Simulation summary

Within r²SCAN, VCrCo2Si2(1 1 -2) surface (P2_1/m) is found to have a work function of 4.6 eV.

Cu2GeSb2S6(0 1 0) surface (Cm) was studied in r²SCAN+rVV10, where its work function equals 5.0 eV.

The (10-10) surface of Sc2Mn3Co (P63/mmc) (no spin) was studied in PBEsol, where its work function equals 3.2 eV.

Within r²SCAN, YCoC(1 1 2) surface (P4_2/mmc) is found to have a work function of 3.0 eV.

Within r²SCAN, the (10-10) surface of Zr3Re3Si2B (P-62m) is found to have a work function of 4.1 eV.

When VSe2 (P-3m1) is measured, the work function is 5 eV (film, 1 layer, 300 K, synchrotron photoemission). 1T-vanadium diselenide(0001) surface (P-3m1) was studied in r²SCAN+D4, where its work function equals 5.4 eV.

Within r²SCAN, the (2 1 0) surface plane of Cr2P (dichromium phosphide) (Pnma) is found to have a work function of 4.5 eV.

MnCoRhAs(1 1 0) surface (F-43m) was studied in r²SCAN, where its work function equals 4.4 eV.